crystal  space group  system  method  remark  result  expt.
double perovskite strontium yttrium tantalate  -  -  PBE+D3  -  lattice constant a 5.802 Å; lattice constant b 5.890 Å; lattice constant c 10.067 Å; cell angle β 125.00 degrees  -
tetragonal bismuth chloride oxide  -  -  HSE06  -  energy of formation -1.2 eV/atom  formation enthalpy -366.9 kJ/mol, or -1.268 eV/atom (tetragonal, 298 K)
CsNbB2O6  Pmn21  -  PBE0  -  energy of formation -2.6 eV/atom  -
CsOs2O6  Fd-3m  -  r2SCAN  -  lattice constant a 10.162 Å  a = 10.149 Å (β-pyrochlore)
antiferroelectric orthorhombic sodium niobium oxide  Pbcm  -  LAK  -  volume 12 Å³/atom  volume 11.92 Å³/atom (diffraction)
B2 LuIr  Pm-3m  -  LAK  -  energy of formation -1.0 eV/atom  formation enthalpy -171 kJ/mol (298 K, high temperature calorimetry)
rhenium heptoxide (Re2O7)  P2_12_12_1  -  B3LYP  it relaxed far from the starting structure  lattice constant a 5.615 Å; lattice constant b 13.121 Å; lattice constant c 16.867 Å  a = 5.448, b = 12.508, c = 15.196 Å (diffraction, on the paper's own axes)
calcium tantalum oxynitride (CaTaO2N)  Pmc2_1  on the r2SCAN structure  DD-RSH-CAM with spin-orbit coupling  -  calculated band gap 3.1 eV  CaTaO2N (orthorhombic perovskite, Pnma): band gap 2.4 eV (powder, diffuse reflectance)
FeSb2O4  P42/mbc  -  HSE06  in its own antiferromagnetic order  net moment 0.0 μB/atom  -
CaC2-type strontium dicarbide  -  -  r²SCANh  -  energy of formation -0.1 eV/atom  formation enthalpy -18 kcal/mol (298 K)
olivine cobalt(II) orthosilicate  -  -  rev-vdW-DF2  -  volume 10 Å³/atom  volume 10.51 Å³/atom (2 K, diffraction)
YAu3  Pmmn  -  PET-OMATPES (a learned potential that was trained on r²SCAN), at its own relaxed structure and not DFT's  -  volume 20 Å³/atom  -
paramelaconite (Cu4O3)  -  -  optB88-vdW  -  volume 12 Å³/atom  volume 12.09 Å³/atom (diffraction)
lutetium (Lu)  P6_3/mmc  -  SCAN  -  volume 28 Å³/atom  volume 29.69 Å³/atom (diffraction)
zinc-blende InAs  F-43m  -  r²SCAN+D4  -  isotropic shear modulus 29.0 GPa; isotropic Young's modulus 74.8 GPa; isotropic Poisson's ratio 0.290; elastic constant C11 84.2 GPa; elastic constant C12 46.8 GPa; elastic constant C13 46.8 GPa  shear modulus 29.5 GPa (isotropic average of measured elastic constants), Young's modulus 74 GPa, Poisson's ratio 0.28 (polycrystal), C11 83.3 GPa (single crystal, 300 K), C12 45.26 GPa (zincblende, 298 K, n-type, ultrasound)
PbVO2(SeO3)F  Pbca  -  RPBE  it relaxed far from the starting structure  volume 18 Å³/atom  volume 14.46 Å³/atom (293 K, diffraction)
iridarsenite (IrAs2)  P21/c  -  revTPSS  -  energy of formation -0.4 eV/atom  -
fluorite-type strontium chloride  -  -  LDA  -  volume 26 Å³/atom  volume 28.30 Å³/atom (diffraction)
RbSn2Br5  I4/mcm  -  r²SCAN+D3  -  volume 32 Å³/atom  -
lithium tetrahydroborate (LiBH4)  Pnma  -  r²SCAN0  -  energy of formation -0.4 eV/atom  formation enthalpy -190.5 kJ/mol
AuGa2  Fm-3m  -  r²SCAN0  -  elastic constant C33 117 GPa; elastic constant C44 43.3 GPa; elastic constant C66 43.3 GPa  -
Heusler Co2TiAl  Fm-3m  -  revPBE  -  energy of formation -0.6 eV/atom  formation enthalpy -220 kJ/mol (powder, 298 K, high-temperature direct synthesis calorimetry)
chromic sulfate (Cr2(SO4)3)  R-3  -  revPBE+D3  D3 may have made this false  lattice constant a 8.215 Å; lattice constant c 22.297 Å  a = 8.124, c = 21.944 Å (diffraction)
bowieite (rhodium sesquisulfide)  -  -  LAK  -  energy of formation -0.6 eV/atom  formation enthalpy -243 kJ/mol (orthorhombic, 298 K)
K3Ta2AsS11  Cc  -  HSE06  -  volume 26 Å³/atom  volume 24.22 Å³/atom (100 K, diffraction)
vacancy-ordered double perovskite rubidium hexabromotellurate  -  -  rev-vdW-DF2  -  volume 34 Å³/atom  -
monoclinic GaTe  C2/m  -  r²SCANh  -  calculated least direct gap 1.99 eV  band gap 1.65 eV (micro-photoluminescence)
iron pyroborate (Fe2B2O5)  P-1  -  rVV10  in its own antiferromagnetic order  net moment 0.0 μB/atom  -
barium chromate(V) (Ba3Cr2O8)  R-3m  on the r2SCAN+U structure  r²SCAN+U with independent particles and G0W0's gap  at long wavelengths  refractive index 2.07; birefringence 0.0487  -
α-ThC2  C2/c  -  PBE0  -  lattice constant a 6.763 Å; lattice constant b 4.179 Å; lattice constant c 6.732 Å; cell angle β 102.63 degrees  a = 6.691, b = 4.231, c = 6.744 Å (monoclinic C2/c, powder, on the paper's own axes)
beta-FeB  Pnma  -  PBE0  -  isotropic shear modulus 137 GPa; isotropic Young's modulus 323 GPa; isotropic Poisson's ratio 0.184; elastic constant C11 300 GPa; elastic constant C12 74.1 GPa; elastic constant C13 86.7 GPa  Young's modulus 343.23 GPa (293 K), Poisson's ratio 0.15
cesium silver bismuth chloride double perovskite  Fm-3m  -  r²SCANh  -  calculated band gap 2.9 eV  band gap 2.77 eV (double perovskite)